DFT results

HfCoSi (F-43m, cubic) / DFT (PBEsol) / lattice parameter a 5.718 Å / mass per unit volume 9.432 g/cm³ / average nearest-neighbor distance 2.476 Å
MnFe2Co4Ni5 (Pmmm, orthorhombic), uniaxial strain ε = +2.4% along [001] / DFT (PBEsol) / lattice parameter a 3.466 Å / lattice constant b 3.468 Å / cell length c 10.62 Å / mass per unit volume 9.048 g/cm³ / average nearest-neighbor distance 2.452 Å / minimum distance from Fe to its nearest neighbors 2.452 Å
MgZnSn4O10 (Amm2, orthorhombic), +2% (001) biaxial strain / DFT (r2SCAN) / lattice parameter a 10.46 Å / lattice constant b 4.024 Å / cell length c 10.19 Å / mass per unit volume 5.611 g/cm³ / average nearest-neighbor distance 2.021 Å / minimum distance from Zn to its nearest neighbors 1.953 Å
Pt2NiCu3 (P-3m1, trigonal), -2% (0001) biaxial strain / DFT (PBE) / lattice parameter a 2.638 Å / cell length c 12.94 Å / mass per unit volume 13.62 g/cm³ / average nearest-neighbor distance 2.594 Å / minimum distance from Ni to its nearest neighbors 2.638 Å / longest Ni–neighbour distance in the first coordination sphere 2.664 Å
CoPdNi (P3m1, trigonal), -3% (11-20) biaxial strain / DFT (PBE) / lattice parameter a 2.593 Å / cell length c 6.107 Å / mass per unit volume 10.16 g/cm³ / average nearest-neighbor distance 2.451 Å / minimum distance from Ni to its nearest neighbors 2.388 Å / longest Ni–neighbour distance in the first coordination sphere 2.711 Å
Fe7Pt8Ni (Cmmm, orthorhombic) / DFT (PBEsol) / lattice parameter a 10.75 Å / lattice constant b 14.79 Å / cell length c 2.683 Å / mass per unit volume 15.65 g/cm³ / average nearest-neighbor distance 2.646 Å / minimum distance from Pt to its nearest neighbors 2.643 Å
NiCu (I4_1/amd, tetragonal), +0.75% (001) biaxial strain / DFT (PBE) / lattice parameter a 3.602 Å / cell length c 6.998 Å / mass per unit volume 8.944 g/cm³ / average nearest-neighbor distance 2.511 Å / minimum distance from Ni to its nearest neighbors 2.511 Å / longest Ni–neighbour distance in the first coordination sphere 2.547 Å
CsKSn2Cl6 (P4/mmm, tetragonal) / DFT (PBEsol) / lattice parameter a 5.488 Å / cell length c 11.01 Å / mass per unit volume 3.115 g/cm³ / average nearest-neighbor distance 2.965 Å
Gd2CoGa4Al4 (P4/mmm) / DFT (PBE) / lattice parameter a 4.255 Å / cell length c 11.15 Å / mass per unit volume 6.251 g/cm³ / average nearest-neighbor distance 2.755 Å / minimum distance from Co to its nearest neighbors 2.491 Å / longest Co–neighbour distance in the first coordination sphere 2.491 Å
SnPbGe2 (Pmm2), -0.8% biaxial strain in the (100) plane / DFT (PBEsol) / lattice parameter a 4.322 Å / lattice constant b 4.379 Å / cell length c 6.302 Å / mass per unit volume 6.560 g/cm³ / average nearest-neighbor distance 2.611 Å / minimum distance from Pb to its nearest neighbors 2.710 Å
LiCdCrF6 (P-31c, trigonal) / PBE+U / lattice parameter a 5.193 Å / cell length c 9.723 Å [measured: a = 5.08, c = 9.495 Å (powder X-ray diffraction)]
La3Ag3Si2Ge (P-6, hexagonal), -0.5% (0001) biaxial strain / DFT (r2SCAN) / lattice parameter a 7.349 Å / cell length c 4.413 Å / mass per unit volume 6.993 g/cm³ / average nearest-neighbor distance 2.898 Å / minimum distance from Si to its nearest neighbors 2.808 Å / longest Si–neighbour distance in the first coordination sphere 3.123 Å
In2AlGaO6 (R3), -1.2% biaxial strain in the (0001) plane / DFT (PBE) / lattice parameter a 5.227 Å / cell length c 14.08 Å / mass per unit volume 6.315 g/cm³ / average nearest-neighbor distance 1.985 Å / minimum distance from In to its nearest neighbors 2.090 Å / longest In–neighbour distance in the first coordination sphere 2.296 Å
LiInB2C2 (P-3m1, trigonal) / DFT (PBEsol) / lattice parameter a 2.793 Å / cell length c 8.786 Å / mass per unit volume 4.683 g/cm³ / average nearest-neighbor distance 1.933 Å
alpha-germanium(II) telluride / DFT (PBEsol) / lattice parameter a 4.163 Å / cell length c 10.48 Å / mass per unit volume 6.339 g/cm³ / average nearest-neighbor distance 2.829 Å [measured: a = 4.165, c = 10.67 Å (rhombohedral distorted rocksalt, 309 K, hexagonal setting, neutron powder diffraction), density = 6.19 g/cm³ (298 K)]
SnGe3O8 (Immm, orthorhombic), uniaxial strain ε = +1.2% along [010] / DFT (PBEsol) / lattice parameter a 5.920 Å / lattice constant b 6.421 Å / cell length c 6.454 Å / mass per unit volume 6.289 g/cm³ / average nearest-neighbor distance 1.905 Å / minimum distance from O to its nearest neighbors 1.883 Å
TaMoRhCo (Pmmm, orthorhombic), at a pressure of 7.5 GPa / DFT (PBE) / lattice parameter a 3.787 Å / lattice constant b 3.832 Å / cell length c 3.876 Å / mass per unit volume 12.96 g/cm³ / average nearest-neighbor distance 2.694 Å
MoTe2 (molybdenum(IV) telluride), isolated sheet / DFT (PBEsol) / lattice parameter a 3.359 Å / lattice constant b 6.318 Å / average nearest-neighbor distance 2.710 Å / thickness between the outermost atoms 4.101 Å / minimum distance from Te to its nearest neighbors 2.673 Å / longest Te–neighbour distance in the first coordination sphere 2.800 Å
Be15Ta6Ni8 (Fm-3m, cubic) / DFT (PBE) / lattice parameter a 10.68 Å [measured: a = 10.68 Å (G phase, Mg6Cu16Si7 type)]
Ca2CdSnCl8 (P4mm, tetragonal), at a pressure of 3 GPa / PBE+D3(BJ) / lattice parameter a 4.861 Å / cell length c 12.64 Å / mass per unit volume 3.307 g/cm³ / average nearest-neighbor distance 2.663 Å / minimum distance from Ca to its nearest neighbors 2.629 Å / longest Ca–neighbour distance in the first coordination sphere 3.438 Å
MgNb2O6 (magnesium metaniobate) (P-42_1m, tetragonal) / DFT (PBE) / lattice parameter a 4.759 Å / cell length c 9.375 Å / mass per unit volume 4.788 g/cm³ / average nearest-neighbor distance 1.935 Å / minimum distance from O to its nearest neighbors 1.835 Å / longest O–neighbour distance in the first coordination sphere 2.235 Å [measured: MgNb2O6 (columbite, Pbcn): density = 5.04 g/cm³]
Ti2AlN (P63/mmc) / DFT (PBEsol) / lattice parameter a 2.965 Å / cell length c 13.52 Å / mass per unit volume 4.412 g/cm³ / average nearest-neighbor distance 2.250 Å / minimum distance from N to its nearest neighbors 2.063 Å / longest N–neighbour distance in the first coordination sphere 2.063 Å [measured: a = 2.994, c = 13.61 Å (H phase, hexagonal), density = 4.31 g/cm³ (H phase, 298 K, from X-ray lattice parameters)]
Ga2AlAsSb2 (P3m1) / DFT (PBE) / lattice parameter a 4.301 Å / cell length c 10.50 Å / mass per unit volume 4.786 g/cm³ / average nearest-neighbor distance 2.589 Å
WTi4C5 (R-3m, rhombohedral), +3% (10-10) biaxial strain / DFT (PBE) / lattice parameter a 3.053 Å / cell length c 38.85 Å / mass per unit volume 6.766 g/cm³ / average nearest-neighbor distance 2.164 Å / minimum distance from W to its nearest neighbors 2.176 Å / longest W–neighbour distance in the first coordination sphere 2.211 Å
kesterite-type copper zinc tin selenide, +1.5% (001) biaxial strain / DFT (PBEsol) / lattice parameter a 5.744 Å / cell length c 11.10 Å / mass per unit volume 5.688 g/cm³ / average nearest-neighbor distance 2.428 Å / minimum distance from Se to its nearest neighbors 2.393 Å / longest Se–neighbour distance in the first coordination sphere 2.599 Å [measured: unstrained Cu2ZnSnSe4 (I-4): a = 5.685, c = 11.329 Å; unstrained Cu2ZnSnSe4 (tetragonal, I-4): density = 5.68 g/cm³ (experimental)]
Sc2Hf3C4N (R3m, rhombohedral) / DFT (PBEsol) / lattice parameter a 3.240 Å / cell length c 39.89 Å / mass per unit volume 9.442 g/cm³ / average nearest-neighbor distance 2.280 Å
VMoC2 (P4/mmm, tetragonal), +0.75% (110) biaxial strain / DFT (PBE) / lattice parameter a 3.033 Å / cell length c 4.299 Å / mass per unit volume 7.178 g/cm³ / average nearest-neighbor distance 2.133 Å / minimum distance from C to its nearest neighbors 2.133 Å / longest C–neighbour distance in the first coordination sphere 2.156 Å
Mn2SSe (P-6m2), at 20 GPa / DFT (PBEsol) / lattice parameter a 3.161 Å / cell length c 5.663 Å / mass per unit volume 7.487 g/cm³ / average nearest-neighbor distance 2.270 Å / minimum distance from Mn to its nearest neighbors 2.227 Å / longest Mn–neighbour distance in the first coordination sphere 2.555 Å
LiFeTaO4 (P4_122, tetragonal) / PBE+U / lattice parameter a 6.302 Å / cell length c 8.278 Å
tetragonal lithium indate / DFT (PBEsol) / lattice parameter a 4.339 Å / cell length c 9.269 Å / mass per unit volume 5.852 g/cm³ / average nearest-neighbor distance 2.174 Å / minimum distance from O to its nearest neighbors 2.174 Å / longest O–neighbour distance in the first coordination sphere 2.179 Å [measured: a = 4.3, c = 9.32 Å (tetragonal α-LiFeO2 structure)]
LuNi2B2C (lutetium nickel borocarbide) (I4/mmm, tetragonal), +0.5% (110) biaxial strain / DFT (PBE) / lattice parameter a 3.481 Å / cell length c 10.59 Å / mass per unit volume 8.439 g/cm³ / average nearest-neighbor distance 1.852 Å / minimum distance from C to its nearest neighbors 1.495 Å / longest C–neighbour distance in the first coordination sphere 1.495 Å [measured: unstrained LuNi2B2C (I4/mmm): a = 3.463 Å (298 K)]
CdMnO2 (R-3m), +1.5% biaxial strain in the (0001) plane / DFT (PBE) (remark: not the ground state) / lattice parameter a 3.313 Å / cell length c 15.86 Å / mass per unit volume 6.585 g/cm³ / average nearest-neighbor distance 2.288 Å / minimum distance from Mn to its nearest neighbors 2.247 Å / longest Mn–neighbour distance in the first coordination sphere 2.247 Å